DFT results

formula; symmetry; system; functional; remark; result; experiment
tetragonal Fe1 Si2 Ta2; P4/mbm, no. 127; -; mBEEF; -; atomic volume 14 Å3/atom; -
Rb2HfClBr5; I4mm; -; rSCAN; doubtful: it includes the strain energy of another functional's geometry; E_form -2.0 eV per atom; -
orthorhombic Ir1 Mn5; Cmmm, no. 65; -; GGA-PBEsol; -; "density of electronic states g(E) within roughly 0.4 eV on either side of the Fermi level 1.094 states/eV per atom; Hill-averaged shear modulus GH 139.7 GPa; Young's modulus (Voigt–Reuss–Hill average) 337.9 GPa; largest atomic spin magnetic moment 2.264 Bohr magnetons; Poisson's ratio (Voigt–Reuss–Hill average) 0.209; polycrystalline longitudinal sound velocity 5.808 km s⁻¹"; -
rhombohedral B2 Ba2 Co1 O6; R-3m, no. 166; (0001) plane strained biaxially by +2.4%; GGA-PBEsol; -; computed energy band gap 0.0 eV; -
CoAlPb; Pnma; -; PET-OMat-S (machine-learned potential); -; "Hill-averaged shear modulus GH 37.45 GPa; Young's modulus (Voigt–Reuss–Hill average) 97.79 GPa; Poisson's ratio (Voigt–Reuss–Hill average) 0.305; polycrystalline longitudinal sound velocity 3.850 km s⁻¹; transverse acoustic velocity vT in polycrystalline form 2.038 km s⁻¹; Debye temperature ΘD from the average sound velocity 258.8 K"; -
orthorhombic S3 Sr1; Aea2, no. 41; (001) plane strained biaxially by +2.4%; SevenNet-l3i5 (machine-learned potential); doubtful: it relaxed to a cell whose proportions differ from the given one's by over 8%; atomic volume 27 Å3/atom; -
monoclinic Co7 Ti3; C2/m, no. 12; under 10 GPa pressure; LAK; -; density of electronic states g(E) within roughly 0.2 eV on either side of the Fermi level 0.707 states/eV per atom; -
LiMnAs; P4/nmm; on the lattice of CrMnAs; GGA-PBEsol; -; "density of electronic states g(E) within roughly 0.2 eV on either side of the Fermi level 0.560 states/eV per atom; DOS spin polarization near EF -35.48 %; largest atomic spin magnetic moment 2.740 Bohr magnetons; magnetocrystalline anisotropy energy (positive for an easy axis) -0.177 meV per atom; magnetocrystalline anisotropy constant K (K > 0 for an easy axis) -2.174 MJ/m³; orbital moment m_orb of the most strongly magnetic element 0.024 Bohr magnetons"; unstrained LiMnAs (tetragonal, antiferromagnetic, P4/nmm): ordered moment 3.72 μB (for Mn, 1.6 K, neutron powder diffraction)
orthorhombic Mo1 Pt8 Ta1; Cmmm, no. 65; -; GGA-PBEsol; doubtful: the average over energy may be far from the value at the Fermi level itself, and can even change the other way; density of electronic states g(E) within roughly 0.2 eV on either side of the Fermi level 1.082 states/eV per atom; -
C8H6Se2; P21/c; at 1 GPa; HSE06+D3; -; atomic volume 12 Å3/atom; -
MgAl2GeN4; I-42m; -; r²SCAN; -; bulk modulus 190 GPa; -
orthorhombic Ag3 Co2 Cu3; Amm2, no. 38; -; HSE; -; "density of electronic states g(E) within roughly 0.2 eV on either side of the Fermi level 0.202 states/eV per atom; DOS spin polarization near EF 4.35 %; largest atomic spin magnetic moment 2.242 Bohr magnetons"; -
tetragonal Pt1 Y2 Zn1; P4/mmm, no. 123; -; HISS; -; "density of electronic states g(E) within roughly 0.2 eV on either side of the Fermi level 0.453 states/eV per atom; avg. Fermi velocity vF 5.764 10⁵ m/s; Hill-averaged shear modulus GH 43.43 GPa; Young's modulus (Voigt–Reuss–Hill average) 111.8 GPa; elastic constant C11 148.8 GPa; elastic constant C12 60.14 GPa"; -
HfSnPt2S8; P2/m; on the lattice of TiSnPt2S8; rVV10; -; computed energy band gap 0.0 eV; -
rutile-type RuO2; -; (110) plane strained biaxially by +0.5%; GGA-PBEsol; -; "density of electronic states g(E) within roughly 0.2 eV on either side of the Fermi level 0.592 states/eV per atom; strain energy 1.015 meV per atom; average in-plane normal stress (+ tensile, − compressive) 3.439 GPa"; -
Ge2Bi2Se5; Cm; -; HSE; -; atomic volume 28 Å3/atom; -